Computed values

## orthorhombic HfMg (Cmcm)
r²SCAN results
average volume per atom: 22.0 Å^3/atom

## orthorhombic AsGa2N3 (Imm2)
rVV10 results
remark: doubtful: the gap is so narrow that the bands may be inverted
electron effective mass: 0.50 m0

## NbWO4 (Cmmm), at 4 GPa
PBE results
N(E) within ~0.2 eV of EF: 0.484 states/eV per atom

## Li3Au (Fm-3m)
MACE-MPA-0 (machine-learned potential) results
shear modulus (VRH average): 12.20 GPa
VRH Young's modulus: 32.66 GPa
elastic stiffness c11: 36.46 GPa
elastic stiffness c12: 32.51 GPa
elastic stiffness c44: 31.82 GPa
Poisson's ratio (Voigt–Reuss–Hill average): 0.339

## rock-salt BrNa
HSE06@PBE results
calculated lowest direct band-gap energy E_dir: 5.307 eV
experimental value: band gap = 7.1 eV

## monoclinic InN6Sc5 (Cm)
PET-OMAD-S (machine-learned potential) results
ΔHf: -1.61 eV/atom

## B2 RuTi (Pm-3m)
r²SCAN results
elastic stiffness c44: 93.01 GPa
Poisson's ratio (Voigt–Reuss–Hill average): 0.284
polycrystalline longitudinal sound velocity: 6.776 km s⁻¹
shear sound speed (polycrystalline): 3.720 km s⁻¹
elastic-constant Debye temperature TD: 506.9 K

## orthorhombic As2Ni3O8 (Cmce)
PBE+U results
ΔHf: -1.54 eV/atom
experimental value: As2Ni3O8 (phase not stated): formation enthalpy = -1849.3 kJ/mol (298.15 K)

## rhombohedral AlCdInO4 (R3m)
SevenNet-0 (machine-learned potential) results
remark: without LO-TO splitting
highest phonon wavenumber at q = 0 (without LO–TO splitting): 615 cm^-1

## monoclinic ReSe2Te6W3 (Pm)
optB88-vdW results
average volume per atom: 26.4 Å^3/atom

## monoclinic Al2Cd2InO8Sc (Pm), at 3 gigapascals
PET-OMat-S (machine-learned potential) results
average volume per atom: 12.2 Å^3/atom

## tetragonal CaCdMo2O8 (I-4), +1% biaxial (100) strain at constant perpendicular cell length
PBEsol results
mean NN distance: 1.881 angstrom
shortest Cd–neighbor distance in the first coordination shell: 2.407 angstrom
longest Cd–X distance (X = first-shell neighbor): 2.449 angstrom

## triclinic CuMnO2 (P-1)
PBEsol results
average volume per atom: 11.2 Å^3/atom
experimental value: CuMnO2 (C2/m): volume = 11.38 Å³/atom (diffraction)

## CuI, 2D sheet
HSE06 results
electron affinity (EA): 2.17 eV

## monoclinic Br2Cl2CuGa (Cm)
LDA results
ΔHf: -0.95 eV/atom

## tausonite (O3SrTi), under biaxial strain of +3% in the (001) plane
PBEsol results
remark: without LO-TO splitting
highest phonon wavenumber at q = 0 (without LO–TO splitting): 534 cm^-1
experimental value: unstrained O3SrTi (cubic perovskite, Pm-3m): highest zone-centre phonon = 546 cm⁻¹ (earlier experimental reports)

## LiV2O4 (Fd-3m), -1.5% biaxial strain in the (001) plane
CHGNet 0.3.0 (machine-learned potential) results
average volume per atom: 10.7 Å^3/atom
experimental value: unstrained LiV2O4 (Fd-3m): volume = 10.00 Å³/atom (295 K, diffraction)

## orthorhombic Br4CoCr (Cmmm), at 2 gigapascals
r²SCAN results
magnetization M: 0.17 Bohr magnetons per atom

## orthorhombic FeMnNiO4 (Imma), at 2.5 gigapascals
PBEsol results
average volume per atom: 9.7 Å^3/atom

## Ni2OTe (P3m1), on the lattice of Mn2OTe
PBE results
remark: doubtful
Fermi velocity averaged over the Fermi surface: 1.770 10⁵ m/s
highest spin magnetic moment among all atomic sites: 1.090 μ_B

## hexagonal NTa (P63/mmc), under biaxial strain of -3% in the (0001) plane
PBEsol results
lowest optical-branch frequency at the BZ center (negative for an imaginary mode): 156.9 cm^-1

## orthorhombic SiTi (Cmmm)
PBE results
remark: without LO-TO splitting
highest phonon wavenumber at q = 0 (without LO–TO splitting): 352 cm^-1

## CdZnTe2 (P3m1)
PET-MAD-S 1.6 (machine-learned potential) results
average volume per atom: 31.8 Å^3/atom

## rhombohedral Ga4SSe2Te (R3m)
PET-OMat-S+D3(BJ) (machine-learned potential) results
average volume per atom: 24.9 Å^3/atom

## tetragonal Ga2NSb (P-4m2)
LDA results
N(E) within ~0.2 eV of EF: 0.445 states/eV per atom
Fermi velocity averaged over the Fermi surface: 6.522 10⁵ m/s

## orthorhombic O9Pb3Ti2Zr (Pmm2), under biaxial strain of +2% in the (010) plane
PET-OMat-S (machine-learned potential) results
average volume per atom: 14.7 Å^3/atom

## tetragonal CHf4P4 (I4/mmm)
PBEsol results
ΔHf: -0.49 eV/atom

## Ni, ferromagnetic configuration
AM05 results
average volume per atom: 10.3 Å^3/atom
experimental value: Ni (Fm-3m): volume = 10.94 Å³/atom (diffraction)

## WC-type CTa, at 3 gigapascals
PBE results
remark: doubtful: it includes the strain energy of another functional's geometry
H − HB1: 423.7 meV per atom

## trigonal Re2SeSn2Te7 (P3m1)
rVV10 results
average volume per atom: 28.9 Å^3/atom

## cubic SbTh (Pm-3m)
r²SCAN+D3(BJ)-ATM results
N(E) within ~0.2 eV of EF: 0.908 states/eV per atom
Fermi velocity averaged over the Fermi surface: 4.355 10⁵ m/s

## wurtzite CdSe, ε_[0001] = +1%, uniaxial
PBEsol+D3(BJ) results
average volume per atom: 27.1 Å^3/atom
experimental value: unstrained CdSe (P63mc): volume = 28.05 Å³/atom (diffraction)